- Ag (metallic silver) (space group Im-3m): PBEsol DOS near EF (about ±0.2 eV) 0.279 states/eV per atom, avg. Fermi velocity vF 13.76 10⁵ m/s
- β-TaNO, (001) in-plane biaxial strain of -4.5%, no out-of-plane cell relaxation: PET-MAD-S 1.6 (machine-learned potential) energy difference ΔE with respect to the unstrained lattice 103.0 meV/atom, average in-plane normal stress (+ tensile, − compressive) -37.49 GPa
- Ga4TeSeS2 (space group P3m1): r2SCAN+D3(BJ) average electron effective mass 0.16 mₑ
- GdTaO4 (space group P2/c), +4.5% biaxial strain in the (100) plane, other dimensions held: PBEsol total magnetic moment per atom 1.17 μB/atom; vs measured: unstrained GdTaO4 (C2/c): saturation moment per atom 1.147 μB (powder, saturating magnetisation at 2 K and 9 T)
- B5N2Sb3 (space group Imm2): PET-MAD-S 1.6 (machine-learned potential) lowest optical-branch frequency at the BZ center (negative for an imaginary mode) -417.2 cm-1
- GeCuTe2 (space group P4/mmm): PBEsol average volume per atom 22.4 A^3/atom
- WMoS2Se2, ultrathin sheet: PBEsol directional harmonic mean hole mass ⟨1/mh*⟩⁻¹ 0.514 mₑ
- LiCrS2 (space group C2/m), under uniaxial strain of +0.5% in the [001] direction: PBEsol largest Li–ligand distance in the first coordination shell 2.573 Å, ⟨ε⊥⟩ -0.082 %
- VNbO4 (space group I-4m2), (001)-plane biaxial strain: +0.5%: PBEsol average volume per atom 12.0 A^3/atom
- SrAl2SnO6 (space group P-3m1): PBE E_f -2.35 eV/atom
- wurtzite boron nitride: PBE+D4 lowest optical-branch frequency at the BZ center (negative for an imaginary mode) 473.2 cm-1
- TaW2MoSe8 (space group Pmm2): r2SCAN+rVV10 lattice parameter a 3.348 Å, b 13.01 Å, c-axis length 5.803 Å, ρ_calc 8.386 g/cm^3, average nearest-neighbor distance ⟨dNN⟩ 2.544 Å
- Sr2CrVO6 (space group P4/mmm), ordered P4/mmm structure with 33% unlike-atom pairs: PET-OMat-S (machine-learned potential) total energy with respect to the Fm-3m-ordered phase 40.56 meV/atom
- GaB2Al3N6 (space group P31m): PBEsol E_f -1.12 eV/atom
- CdHgZnTe3 (space group P3m1): PET-OMAD-S (machine-learned potential) (remark: without LO-TO splitting) maximum zone-center phonon frequency (no LO-TO splitting) 179 cm-1
- Cu3SbSe4 (space group R3m), at 3 GPa: PBE average volume per atom 22.4 A^3/atom; vs measured: Cu3SbSe4 (I-42m) at ambient pressure: volume 22.59 Å³/atom (diffraction)
- Na2MoO4 (space group Fd-3m), -1% biaxial strain in the (001) plane: r2SCAN energy difference ΔE with respect to the unstrained lattice 1.094 meV/atom, average in-plane normal stress (+ tensile, − compressive) -1.344 GPa
- LaYO3 (lanthanum yttriate) (space group P3m1), (0001)-plane biaxial strain: -1.2%: GW (G0W0 from PBE) computed lowest direct bandgap 6.052 eV
- WMoFeB2 (space group Cmmm): SevenNet-l3i5 (machine-learned potential) average volume per atom 10.5 A^3/atom
- Ba2ZrPbO6 (space group P4/mmm): SevenNet-l3i5+D3(BJ) (machine-learned potential) E_f -2.56 eV/atom
- Sb2Se3 (diantimony triselenide) (space group P6_1), lattice parameters set to In2Se3 values: PBEsol average nearest-neighbor distance ⟨dNN⟩ 2.620 Å, average distance from the Sb site to its first coordination shell 2.796 Å
- IrPtO4 (space group Pmmm), (001)-plane biaxial strain: -1.5%: PBE DOS near EF (about ±0.4 eV) 0.485 states/eV per atom, energy difference ΔE with respect to the unstrained lattice 9.842 meV/atom, average in-plane normal stress (+ tensile, − compressive) -9.514 GPa
- SnSi9 (space group I-4): GFN1-xTB (tight binding) (remark: doubtful) average electron effective mass 0.40 mₑ
- beta-Sn3N4 (space group P63/m), -1% biaxial strain in the (11-20) plane: PBE c-axis length 3.436 Å, ρ_calc 5.752 g/cm^3, average nearest-neighbor distance ⟨dNN⟩ 2.046 Å, minimum first-shell coordination distance d_min of Sn 2.045 Å, largest Sn–ligand distance in the first coordination shell 2.077 Å, strain along the (11-20) plane normal 1.079 %; vs measured: unstrained Sn3N4 (γ, spinel, Fd-3m): density 7.42 g/cm³